PBEsol run on wurtzite cadmium(II) telluride finished: mean atomic volume = 34.2 Å3/atom; vs observed: CdTe (F-43m): volume 34.01 Å³/atom (diffraction)